Computed values

When Pd4GeSi (space group P-6m2) is calculated with SevenNet-0 (machine-learned potential) (remark: without LO-TO splitting), the maximum zone-center phonon frequency (no LO-TO splitting) is 240 cm-1. When B1 C1 Ti1 W1 (space group R3m) is calculated with PET-MAD-S 1.6 (machine-learned potential) (remark: without LO-TO splitting), the maximum zone-center phonon frequency (no LO-TO splitting) is 726 cm-1. When an isolated sheet of Mo1 S1 Se1 is calculated with PBE (remark: without LO-TO splitting), the maximum zone-center phonon frequency (no LO-TO splitting) is 372 cm-1. We ran r2SCAN on Ge3 Ir1 La1 (space group I4mm) (P = 6 GPa) (remark: without LO-TO splitting) and found that its maximum zone-center phonon frequency (no LO-TO splitting) is 271 cm-1. We ran PET-MAD-S 1.6+D3(BJ) (machine-learned potential) on Se (space group P3₁21) (remark: doubtful: it relaxed to a cell whose proportions differ from the given one's by over 8%; without LO-TO splitting) and found that its maximum zone-center phonon frequency (no LO-TO splitting) is 221 cm-1. As measured, it has a highest zone-centre phonon of 237 cm⁻¹ (trigonal, A1 mode, Raman scattering). We ran PBE on Ag1 In1 Te2 (space group P4̄m2) (P = 0.5 GPa) (remark: without LO-TO splitting) and found that its maximum zone-center phonon frequency (no LO-TO splitting) is 167 cm-1. Measurements on Ag1 In1 Te2 (I-42d) at ambient pressure find a highest zone-centre phonon of 168 cm⁻¹ (far-infrared reflectivity). When Rh1 Ru3 (space group P6̄m2) (under biaxial strain of -1.5% in the (0001) plane, other dimensions fixed) is calculated with PBE (remark: without LO-TO splitting), the maximum zone-center phonon frequency (no LO-TO splitting) is 265 cm-1. When As2 Ga1 In2 N1 (space group Imm2) is calculated with SevenNet-0 (machine-learned potential) (remark: without LO-TO splitting), the maximum zone-center phonon frequency (no LO-TO splitting) is 382 cm-1. We ran PET-MAD-S 1.6 (machine-learned potential) on N2 Nb1 Ta1 (space group P6̄m2) (remark: without LO-TO splitting) and found that its maximum zone-center phonon frequency (no LO-TO splitting) is 819 cm-1. When Se1 Te2 Zn3 (space group P3̄m1) is calculated with PET-MAD-S 1.6 (machine-learned potential) (remark: without LO-TO splitting), the maximum zone-center phonon frequency (no LO-TO splitting) is 153 cm-1. When W4Mo3 (space group Fmmm) is calculated with PET-OMat-S (machine-learned potential) (remark: without LO-TO splitting), the maximum zone-center phonon frequency (no LO-TO splitting) is 236 cm-1. We ran MACE-MPA-0 (machine-learned potential) on Nb1 O4 Y1 (space group P4̄m2) (remark: without LO-TO splitting) and found that its maximum zone-center phonon frequency (no LO-TO splitting) is 630 cm-1. Measurements on Nb1 O4 Y1 (M fergusonite (monoclinic), C2/c) find a highest zone-centre phonon of 815 cm⁻¹ (powder, Raman-active modes only, Raman spectroscopy). When F1 Li2 (space group P3̄m1) (lattice parameters set to Ag₂F values) is calculated with PET-OMat-S (machine-learned potential) (remark: without LO-TO splitting), the maximum zone-center phonon frequency (no LO-TO splitting) is 544 cm-1. We ran LDA on Cd1 Se1 Te1 Zn1 (space group Pmm2) (remark: without LO-TO splitting) and found that its maximum zone-center phonon frequency (no LO-TO splitting) is 192 cm-1. When wurtzite InAs (space group P63mc) (on the lattice of InP) is calculated with PBE (remark: without LO-TO splitting), the maximum zone-center phonon frequency (no LO-TO splitting) is 233 cm-1. When InAs (P63mc) is measured, the highest zone-centre phonon is 217.2 cm⁻¹ (nanostructure, 78 K, Raman scattering). When Mg1 O3 Si1 (space group C2/m) is calculated with LDA (remark: without LO-TO splitting), the maximum zone-center phonon frequency (no LO-TO splitting) is 1042 cm-1. In the lab, Mg1 O3 Si1 (R-3) shows a highest zone-centre phonon of 802 cm⁻¹ (powder, 293 K, Raman spectroscopy). We ran PBEsol on CdPb (space group P-6m2) (remark: without LO-TO splitting) and found that its maximum zone-center phonon frequency (no LO-TO splitting) is 101 cm-1. When Bi1 Co1 Cu1 Sn1 (space group P3m1) is calculated with PET-OMat-S (machine-learned potential) (remark: without LO-TO splitting), the maximum zone-center phonon frequency (no LO-TO splitting) is 211 cm-1. When Si1 Te1 Zr1 (space group P4/nmm) (ε_biax = -0.5% in the (100) plane) is calculated with LDA (remark: without LO-TO splitting), the maximum zone-center phonon frequency (no LO-TO splitting) is 342 cm-1. When VC (space group Fm-3m) (on the lattice of NbC) is calculated with MACE-MPA-0 (machine-learned potential) (remark: without LO-TO splitting), the maximum zone-center phonon frequency (no LO-TO splitting) is 50 cm-1. We ran r2SCAN on LiI (space group Fm-3m) (remark: without LO-TO splitting) and found that its maximum zone-center phonon frequency (no LO-TO splitting) is 133 cm-1. When LiI (Fm-3m) is measured, the highest zone-centre phonon is 144 cm⁻¹ (film, far-infrared transmission). We ran PBEsol on L21 VFe₂Al (under uniaxial strain of -1.5% in the [001] direction) (remark: without LO-TO splitting) and found that its maximum zone-center phonon frequency (no LO-TO splitting) is 401 cm-1. When Ga1 N2 Sc1 (space group P4̄m2) is calculated with SevenNet-l3i5 (machine-learned potential) (remark: without LO-TO splitting), the maximum zone-center phonon frequency (no LO-TO splitting) is 614 cm-1. When a sheet of MgZnPI is calculated with LDA (remark: without LO-TO splitting), the maximum zone-center phonon frequency (no LO-TO splitting) is 436 cm-1.